Simulation summary

crystal	space group	system	functional	remark	result	experiment
sulvanite copper niobium sulfide	P4̄3m	-	LAK	-	cell length a 5.595 Å	a = 5.5 Å (X-ray diffraction)
Laves phase CsBi2	Fd-3m	-	HSE06	-	average volume per atom 38.7 Å³ per atom	-
Heusler Ni₂ZrAl	-	-	HSE06	-	formation enthalpy -0.63 eV per atom	-
klockmannite cupric selenide	-	-	HSE06	-	calculated electronic band gap 0.00 eV	-
double perovskite Sr₂CaWO₆	P2₁/c	r2SCAN-optimized structure	DD-RSH-CAM with spin-orbit coupling	-	calculated electronic band gap 5.96 eV	band gap 3.51 eV (double perovskite, powder, optical gap quoted from earlier work)
rhombohedral titanous fluoride	R3̄c	-	r²SCAN	-	total magnetic moment per atom 0.25 Bohr magnetons per atom	-
xenotime YPO4	I41/amd	-	BLYP	-	calculated minimum direct band gap 5.85 eV	band gap 8.1 eV
CsTbCdSe₃	Cmcm	-	r2SCAN0	-	average volume per atom 32.1 Å³ per atom	volume 31.23 Å³/atom (153 K, diffraction)
Ba3Dy2P4S16	Pbcn	on the r2SCAN structure	PBEsol-1/2	4f levels left out	calculated minimum direct band gap 2.98 eV	-
LiSrBO3	P21/c	-	PBE0	-	calculated minimum direct band gap 7.17 eV	-
dimorphite (tetraarsenic trisulfide)	Pnma	-	r2SCAN+D3	-	cell length a 9.147 Å; cell length b 7.947 Å; unit-cell edge length c 10.202 Å	a = 9.12, b = 7.99, c = 10.1 Å (diffraction, on the paper's own axes)
CsTa3O6(SeO3)2	P-3m1	-	BLYP	-	calculated minimum direct band gap 2.57 eV	-